Calculated properties

## ZrMgNa2S4 in P2/m
DFT-r2SCAN results
atomic volume: 20.1 Å3/atom

## PbCd4Te2Se3 in Cm
mBEEF results
atomic volume: 33.5 Å3/atom

## zincblende cadmium monosulfide
Stillinger-Weber (force field) results
atomic volume: 24.8 Å3/atom
expt.: volume = 24.81 Å³/atom (diffraction)

## InAu2Ca in P4/mmm
DFT-r2SCAN results
atomic volume: 21.6 Å3/atom

## Sn2ZnLaSi in I4mm
DFT-r2SCAN results
atomic volume: 24.1 Å3/atom

## InS (indium(II) sulfide) in R3m
r2SCAN+D3(BJ) results
atomic volume: 26.4 Å3/atom
expt.: InS (Pnnm): volume = 23.29 Å³/atom (diffraction)

## A15 SnTa3, (001)-plane biaxial strain: -3.6%
DFT-PBEsol results
atomic volume: 17.4 Å3/atom
expt.: unstrained SnTa3 (Pm-3n): volume = 18.36 Å³/atom (diffraction)

## Zn2Mg6N in Fm-3m
rev-vdW-DF2 results
atomic volume: 17.5 Å3/atom

## CuRu2Nb in P4/mmm
DFT-r2SCAN results
atomic volume: 14.0 Å3/atom

## Pd2Nb in Immm
PET-OMat-S (machine-learned potential) results
atomic volume: 16.0 Å3/atom

## Al2YScN4 in P2/m
DFT-PBEsol results
atomic volume: 10.5 Å3/atom

## BiSeO in I4/mmm
r2SCAN+D4 results
atomic volume: 20.4 Å3/atom

## Sn2Cu2AuAg3 in Amm2
SevenNet-0 (machine-learned potential) results
atomic volume: 17.9 Å3/atom

## HgCu2GeTe2SSe in Cm, [001] axis strained uniaxially by -2.4%
DFT-r2SCAN results
atomic volume: 24.8 Å3/atom

## AlB3N3Sb in R3m
DFT-r2SCAN results
atomic volume: 10.1 Å3/atom

## ZnRhMg in P-62m
DFT-PBEsol results
atomic volume: 15.7 Å3/atom